Calculated properties

Gd2O2(CO3) (Cmcm) by an estimate of Ce³⁺'s light (PBEsol ΔSCF and a learned potential's force constants) -> estimated Stokes shift of the Ce³⁺ emission 0.19 eV, predicted full width at half maximum of each of the two Ce³⁺ emission sub-bands at 300 K 186 meV
NaCaPO4 (Pnma) by an estimate of Ce³⁺'s light (PBEsol ΔSCF and a learned potential's force constants) -> estimated Stokes shift of the Ce³⁺ emission 0.25 eV, predicted full width at half maximum of each of the two Ce³⁺ emission sub-bands at 300 K 207 meV